Computed values

Task: estimate the r²SCAN result for CuZr12Sn3O32 (I-43m).
Answer: mean atomic volume 11 Å^3/atom

Task: estimate the a search for surface states (r²SCAN) result for magnesium orthostannate (Pbam, orthorhombic) (face: (1 1 1)).
Answer: computed energy range of the band gap covered by surface states 0.89 eV, computed in-gap extent of occupied surface states above the bulk VBM 0.25 eV and computed in-gap extent of unoccupied surface states below the bulk CBM 0.64 eV

Task: estimate the HSE06 result for BiSb3Te6 (R3m, rhombohedral).
Answer: computed E_g^dir 0.59 eV
Measurements on BiSb3Te6 (alloy, R-3m) find a band gap of 0.17 eV (FTIR absorption edge).

Q: What does r²SCAN give for Bi in dilute solid solution in AlCHf3 (Cmcm, orthorhombic)?
A: The solution energy of Bi is -0.78 eV, the solution energy of Bi at the solubility limit is -0.20 eV and the ΔV per Bi atom is 5.6 Å³.